Q: What does HSE06 give for HfGeTe4 in Pmn21?
A: The calculated band gap is 0.9 eV.
As measured, HfGeTe4 (Cmc21) has a band gap of 0.6 eV (UV-vis-NIR absorption).

Task: estimate the HSE06 result for SrO2 in #15.
Answer: calculated band gap 5.2 eV

Q: What does HSE06 give for Li2CdCl4 in #91?
A: The calculated band gap is 5.5 eV.

Task: estimate the HSE06 result for CuC2N3 in Cmcm.
Answer: calculated band gap 3.4 eV

Task: estimate the r²SCAN+rVV10 result for NaAsTeO6 in #150.
Answer: calculated band gap 1.9 eV

Task: estimate the HSE06 result for CaGe5P6Se17S in #7.
Answer: calculated band gap 2.3 eV

Task: estimate the HSE06 result for Ca2SnGeO6 in #146.
Answer: calculated band gap 5.1 eV

Q: What does HSE06 give for Cs2NaAcF6 in #225?
A: The calculated band gap is 8.1 eV.

Task: estimate the r2SCAN result for Cs2YBiTe in #57.
Answer: calculated band gap 1.3 eV

Q: What does HSE06 give for Cd2AuInTe4 in #121?
A: The calculated band gap is 0.8 eV.

Task: estimate the r2SCAN result for HfN in #194.
Answer: calculated band gap 0.0 eV
As measured, HfN (Fm-3m) has a band gap of 0 eV (a metal, no gap).

Task: estimate the PBE0 result for Mg2Ti3O8 in #2.
Answer: calculated band gap 5.7 eV

Task: estimate the DD-r²SCANH with spin-orbit coupling result for ZnGeTeO6 in #149.
Answer: calculated band gap 4.9 eV

Q: What does r2SCAN give for CaSc2Se3 in #164?
A: The calculated band gap is 0.0 eV.

Task: estimate the r²SCAN+rVV10 result for Y2S3 in Fddd.
Answer: calculated band gap 2.1 eV
Experiment gives Y2S3 (monoclinic, P21/m) a band gap of 2.58 eV.

Q: What does HSE06 give for rock-salt CaSe?
A: The calculated band gap is 3.0 eV.
When it is measured, the band gap is 3.85 eV (NaCl type, single crystal, 2 K, indirect, X conduction band to Gamma valence band).

Q: What does HSE06 give for LiSbS2 in #166?
A: The calculated band gap is 1.5 eV.

Q: What does r2SCAN give for W3MoAl4B4 in #38?
A: The calculated band gap is 0.0 eV.

Q: What does HSE06 give for K3NbO4 in #13?
A: The calculated band gap is 5.4 eV.

Task: estimate the G0W0 with spin-orbit coupling result for TlNbI3Br2Cl in #1.
Answer: calculated band gap 1.9 eV

Task: estimate the DD-RSH-CAM with spin-orbit coupling result for Rh2O3(III).
Answer: calculated band gap 2.5 eV
Experimentally, it has a band gap of 1.2 eV (III).

Task: estimate the r2SCAN result for Y5Ga2Pb13 in #6 (spin-unpolarized).
Answer: calculated band gap 0.0 eV

Q: What does HSE06 give for Mg2Hf2Te4IBr3 in #156?
A: The calculated band gap is 0.0 eV.

Task: estimate the r²SCAN+rVV10 result for Zn5In18AlO5N19 in #6.
Answer: calculated band gap 0.2 eV

Q: What does r²SCANh give for Mg3CdZn4Si6As12S2 in P1?
A: The calculated band gap is 2.3 eV.

Task: estimate the HSEsol result for Na2PdC4 in #12.
Answer: calculated band gap 2.5 eV

Q: What does PBEsol give for orthorhombic ReO2?
A: The calculated band gap is 0.0 eV.

Q: What does HSE06 give for GaAl2P3 in #160?
A: The calculated band gap is 2.6 eV.

Task: estimate the DD-RSH-CAM with spin-orbit coupling result for Hg2GeSe4 in #7.
Answer: calculated band gap 1.4 eV
As measured, Hg2GeSe4 (low-temperature tetragonal, I-4) has a band gap of 1.17 eV.

Task: estimate the HSE06 result for SrSn2P2 in R-3m.
Answer: calculated band gap 0.1 eV

Q: What does HSE06 give for BiS2 in C2/m?
A: The calculated band gap is 1.5 eV.
In the lab, BiS2 (monoclinic high-pressure phase, C2/m) shows a band gap of 1.1 eV (powder, UV-Vis-NIR spectroscopy).

Task: estimate the r2SCAN result for Ba2Pt5Hg in #10.
Answer: calculated band gap 0.0 eV